[PBE] Ru (Fm-3m), (001) surface, 5.6 Å film: surface energy per unit area = 3.12 J/m²
[LDA] monoclinic InGaSe2 (Cm), 2D form, layer number N = 1: calculated band-gap energy = 1.51 eV
[GFN1-xTB (tight binding)] hexagonal SnGe (P6_3mc): VRH shear modulus G = 23.32 GPa, E_Hill = 62.51 GPa, elastic tensor component C11 = 98.03 GPa, elastic tensor component C12 = 51.20 GPa, elastic tensor component C13 = 43.16 GPa, elastic tensor component C33 = 115.2 GPa
[PBE] trigonal WSTe (P3m1), As incorporated on the Te sublattice (AsTe) (site 1 of 4), site fraction 1/12 (remark: doubtful: it includes the strain energy of another functional's geometry): energy of substitution = 0.15 eV
[r2SCAN] Ti3Cr2N5 (C2/m): average DOS within approximately ±0.4 eV of the Fermi level = 0.335 states/eV per atom, spin polarization near the Fermi level = -26.84 %, largest atomic spin magnetic moment = 2.189 Bohr magnetons
[SevenNet-0 (machine-learned potential)] B11 TiAg (P4/nmm), (100) surface plane, t_film = 7.3 Å: surface energy per unit area = 1.43 J/m²
[SevenNet-0 (machine-learned potential)] orthorhombic RhPtO4 (Cmmm), (010) surface plane, t_film = 6.4 Å: surface energy per unit area = 0.77 J/m²
[PBE] double perovskite Ba2ZnMoO6, (110) surface plane, t_film = 8.7 Å: CBM depth below vacuum = 3.80 eV
[PBE] Ge4SiC3 (P3m1), (11-20) surface, 6.7 Å film: mean NN distance = 1.943 Å, vertical distance between the film's topmost and bottommost nuclei = 7.105 Å, closest atom–atom distance = 1.326 Å
[r2SCAN] anatase-type SnO2 (I4_1/amd), (100) surface plane, t_film = 6.0 Å: calculated band-gap energy = 1.77 eV [experiment: bulk SnO2 (rutile, P42/mnm): band gap 3.8 eV (powder, UV-vis-NIR diffuse reflectance)]
[MACE-MPA-0 (machine-learned potential)] monoclinic PbCd4S5 (C2/m), (010) surface plane, t_film = 7.8 Å: surface energy per unit area = 0.34 J/m²
[r2SCAN] Hf3ZrO8 (Amm2), neutral Zr-on-Hf antisite (site 2 of 2), 24-atom cell: calculated largest Eg near the Fermi energy = 4.873 eV, calculated HOMO-LUMO energy gap ΔEHL = 4.873 eV